DFT results

NiZnAs (Pmn21) | MS1 (remark: doubtful: it includes the strain energy of another functional's geometry) | formation energy per atom: -0.18 eV per atom
A-type Y2O3, -2% uniaxial strain along [11-20] | GGA-PBEsol | volume per atom: 13.2 A^3/atom [observed: unstrained Y2O3 (Ia-3): volume 14.90 Å³/atom (295 K, diffraction)]
Rb2LiAsF6 (Fm-3m), -1.2% uniaxial strain along [001] | M06-SX | calculated direct gap E_g,dir: 6.915 eV
wurtzite-kesterite Ag2ZnSiS4, +0.5% uniaxial strain along [001] | HSE | calculated band-gap energy: 2.96 eV [observed: unstrained Ag2ZnSiS4 (Pc): optical gap 3.28 eV]
AuGe4BiSb4 (P2), at 3 GPa | GGA-PBEsol | a-axis lattice constant: 6.287 Å | b: 6.265 Å | c lattice constant: 6.312 Å | D_calc: 8.507 g/cm^3 | ⟨d_NN⟩: 2.721 Å
Au2GeO3 (P21/m) | HSEsol | calculated band-gap energy: 0.00 eV
Pd5Al (Pmmn) | GGA-PBEsol | bulk modulus K: 197 GPa
NbCo3Ge2 (P63/mmc) | r²SCAN | N(E) within ~0.4 eV of E_F: 0.539 states/eV per atom | spin polarization near the Fermi level: 39.85 % | highest spin moment of any atom: 0.634 μ_B
IrRh2Pt12 (I4/m), at 10 GPa | r²SCAN | reflectance R at λ = 589 nm: 78.14 % | index of refraction at 589 nm: 2.133 | optical constant k at λ = 589 nm: 5.406 | index of refraction at 193 nm: 1.013 | optical constant k at λ = 193 nm: 1.468
Na2CdSiSe3Te (Cm), at 0.5 GPa | SevenNet-l3i5 (machine-learned potential) | Hill-averaged shear modulus G_H: 7.87 GPa | E_Hill: 21.30 GPa | isotropic Poisson ratio (VRH): 0.354 | polycrystalline longitudinal sound velocity: 2.930 km/s | transverse elastic wave velocity in the polycrystal: 1.394 km/s | θ_D from the mean sound velocity: 153.3 K
Ag6CdGa (P4/mmm) | r²SCAN | D_calc: 9.881 g/cm^3 | ⟨d_NN⟩: 2.878 Å | average distance from the Cd site to its 12 nearest neighbors: 2.936 Å
BaNiO3 (P63mc) | r²SCAN (remark: doubtful) | effective mass of electrons: 1.48 m0
Ag2O3 (Fdd2), +1.12% shear strain between [010] and [001] | HSE | ⟨d_NN⟩: 1.960 Å | d_min(Ag–first shell): 1.938 Å | distance from Ag to its farthest first-shell neighbor: 2.042 Å
Co2Ni3PtGe6 (Pm), on the lattice of Co2Ni3PtSi6 | GGA-PBEsol | N(E) within ~0.4 eV of E_F: 0.288 states/eV per atom
GeSn3O8 (P2/m) | GGA-PBEsol (remark: doubtful) | one-third of the trace of the high-frequency dielectric tensor: 4.674 | directionally averaged long-wavelength refractive index: 2.162
W2Mn4GeSi (P4/mmm) | HSE | volume per atom: 12.1 A^3/atom
Cs3SO4Cl (P-43m) | SevenNet-l3i5 (machine-learned potential) (remark: without LO-TO splitting) | highest Γ-point phonon frequency: 997 1/cm
InAlS2 (Cm) | rMGGAC | calculated direct gap E_g,dir: 0.963 eV
V5Ru4Ni (P4/mmm) | GGA-PBEsol | N(E) within ~0.2 eV of E_F: 1.383 states/eV per atom
Pb2Mg2SSe3 (P3m1), on the lattice of Pb2Cd2SSe3 | r²SCAN | calculated direct gap E_g,dir: 1.905 eV
YAgSn (P63mc), +3.6% biaxial strain in the (0001) plane | BLYP | N(E) within ~0.2 eV of E_F: 0.180 states/eV per atom
Cu3BiTe4 (P-43m) | HSE (remark: doubtful: it includes the strain energy of another functional's geometry) | formation energy per atom: -0.14 eV per atom
Nb7W (I4/mmm) | GGA-PBEsol | volume per atom: 17.2 A^3/atom
TiCoPtZn (I-4m2) | GGA-PBEsol | a-axis lattice constant: 4.232 Å | c lattice constant: 5.969 Å | D_calc: 11.41 g/cm^3 | ⟨d_NN⟩: 2.589 Å
Ba4Pt (Pm-3m), +0.75% biaxial strain in the (001) plane | GGA-PBEsol | N(E) within ~0.2 eV of E_F: 0.765 states/eV per atom | total energy per atom referenced to zero strain: 0.731 meV/atom | mean in-plane stress σ_∥ (positive = tensile): 0.309 GPa
Zr4S5Te3 (Pm) | r2SCAN+D3(BJ) | average distance from the Zr site to its 6 nearest neighbors: 2.691 Å
tetragonal KNbO3, -2% biaxial strain in the (110) plane | GLLB-SC | calculated direct gap E_g,dir: 4.418 eV
TiMo5Ir2 (P-4m2) | MACE-MPA-0 (machine-learned potential) | Hill-averaged shear modulus G_H: 66.50 GPa | E_Hill: 182.4 GPa | C11: 386.7 GPa | C12: 145.7 GPa | C13: 189.2 GPa | C33: 314.3 GPa
CsCuF6 (R-3), +0.5% biaxial strain in the (10-10) plane | GGA-PBEsol (remark: doubtful) | effective mass of electrons: 2.89 m0
YMn2Co2 (I4/mmm), -0.5% biaxial strain in the (110) plane | GGA-PBEsol (remark: doubtful) | N(E) within ~0.4 eV of E_F: 0.959 states/eV per atom | highest spin moment of any atom: 2.494 μ_B | total energy per atom referenced to zero strain: 0.617 meV/atom | mean in-plane stress σ_∥ (positive = tensile): -1.157 GPa
BiHfZr2N4 (P2/m) | HSE | formation energy per atom: -0.90 eV per atom
NbTa2Fe3 (P4/mmm) | LDA | formation energy per atom: -0.17 eV per atom